NiCu$_{3}$Al$_{3}$ (Cm), uniaxially strained by -2.25% along [010] by rSCAN -> density of states N(E) averaged over approximately E$_{F}$ ± 0.2 eV 0.238 states/eV per atom
MoVTe4 (P-6m2) by PBE -> density of states N(E) averaged over approximately E$_{F}$ ± 0.2 eV 0.249 states/eV per atom, spin polarization ratio near the Fermi energy -28.41 %, maximum local spin moment 0.875 μB
L10 FePt (P4/mmm), at 20 GPa by r2SCAN -> density of states N(E) averaged over approximately E$_{F}$ ± 0.2 eV 0.539 states/eV per atom, mean Fermi speed 6.052 10⁵ m/s, spin polarization ratio near the Fermi energy -45.55 %, maximum local spin moment 3.107 μB [experimental value: FePt (P4/mmm): ordered moment 2.8 μB (for Fe, by neutron diffraction, on a bulk sample)]
rock-salt HfN, uniaxially strained by -3% along [001] by LAK -> density of states N(E) averaged over approximately E$_{F}$ ± 0.2 eV 0.286 states/eV per atom, mean Fermi speed 11.20 10⁵ m/s, strain-induced change in total energy 19.18 meV per atom, σ$_{uniaxial}$ (tensile > 0) -18.15 GPa
AuIn$_{3}$Sn$_{4}$ (C2/m) by r2SCAN -> density of states N(E) averaged over approximately E$_{F}$ ± 0.2 eV 0.442 states/eV per atom
In$_{5}$Sn (R32) by WC -> density of states N(E) averaged over approximately E$_{F}$ ± 0.2 eV 0.475 states/eV per atom
Co3Ag3Sn2 (R3m), spins ferromagnetic by WC -> density of states N(E) averaged over approximately E$_{F}$ ± 0.2 eV 0.867 states/eV per atom, spin polarization ratio near the Fermi energy -52.69 %, maximum local spin moment 1.741 μB
VReS4 (P-6m2), +1.5% biaxial strain in the (0001) plane by PBE+D3(BJ) -> density of states N(E) averaged over approximately E$_{F}$ ± 0.2 eV 0.916 states/eV per atom, strain-induced change in total energy 2.818 meV per atom, half-trace of the in-plane stress tensor (compression negative) 1.841 GPa
SnSe$_{2}$ (P-3m1), in the PtSe$_{2}$ lattice by PBE+D3(BJ) -> density of states N(E) averaged over approximately E$_{F}$ ± 0.2 eV 0.326 states/eV per atom, mean Fermi speed 7.104 10⁵ m/s
Hf$_{2}$Zr$_{3}$N$_{5}$ (R-3m) by optB86b-vdW -> density of states N(E) averaged over approximately E$_{F}$ ± 0.2 eV 0.340 states/eV per atom
InMnO$_{3}$ (P6$_{3}$/mmc), (0001) biaxial strain, ε = -0.8% by PBE+U (remark: not the ground state) -> density of states N(E) averaged over approximately E$_{F}$ ± 0.2 eV 0.077 states/eV per atom, spin polarization ratio near the Fermi energy 100 %, maximum local spin moment 3.489 μB, strain-induced change in total energy 1.344 meV per atom, half-trace of the in-plane stress tensor (compression negative) -2.220 GPa [experimental value: InMnO3 (P63cm): ordered moment 3.25 μB (for Mn, at 1.5 K, by neutron diffraction, on a powder)]
Ge2C3 (R3m) by vdW-DF -> density of states N(E) averaged over approximately E$_{F}$ ± 0.2 eV 0.125 states/eV per atom